Calculated properties

Q: What does CHGNet 0.3.0 (machine-learned potential) give for stannite-type copper manganese tin selenide (+2% equibiaxial strain in (001)) (remark: without LO-TO splitting)?
A: The top zone-centre optical mode is 171 1/cm.

Task: estimate the LDA result for ordered CuAl0.5Ga0.5Te2 [I-4] (remark: without LO-TO splitting).
Answer: top zone-centre optical mode 308 1/cm

Experiment gives unstrained MgTiO3 (R-3) a highest zone-centre phonon of 714 cm⁻¹ (powder, 293 K, Raman spectroscopy).
Q: What does r2SCAN give for geikielite (magnesium titanate) [R-3] (+2% equibiaxial strain in (11-20)) (remark: without LO-TO splitting)?
A: The top zone-centre optical mode is 705 1/cm.

Q: What does r2SCAN give for Mo5Sc [Cmmm] (remark: without LO-TO splitting)?
A: The top zone-centre optical mode is 286 1/cm.